First-principles data

CsTl2MoBr8 (P2/m, #10) by HSE06 => calculated minimum vertical gap between the valence and conduction bands 0.55 eV
monoclinic SiAs (C2/m, #12) by GW (G₀W₀@r²SCAN) => calculated minimum vertical gap between the valence and conduction bands 1.90 eV, quasiparticle residue at the top of the valence band 0.77, quasiparticle weight at the conduction band minimum 0.79, calculated band gap including spin-orbit coupling 1.75 eV, calculated direct band gap with SOC 1.89 eV [observed: band gap = 1.45 eV (powder, diffuse reflectance)]
CsHgGeSe3 (C2/m, #12) by HSE06 => calculated minimum vertical gap between the valence and conduction bands 2.37 eV, calculated band gap including spin-orbit coupling 2.09 eV, calculated direct band gap with SOC 2.33 eV
AlCmO3 (R-3c) by HSE06 => calculated minimum vertical gap between the valence and conduction bands 6.13 eV, calculated band gap including spin-orbit coupling 5.46 eV
RbTl3Br4 (Cmmm, #65) by r²SCAN+rVV10 => calculated minimum vertical gap between the valence and conduction bands 2.67 eV, calculated band gap including spin-orbit coupling 2.33 eV
NaCa2OsO6 (P21/c, #14) by HSE06 => calculated minimum vertical gap between the valence and conduction bands 1.22 eV
TcClF3 (Cmmm, #65) by r²SCAN+rVV10 => calculated minimum vertical gap between the valence and conduction bands 1.45 eV
Tm2S3 (Pnma) by HSE06 (remark: 4f levels left out) => calculated minimum vertical gap between the valence and conduction bands 1.40 eV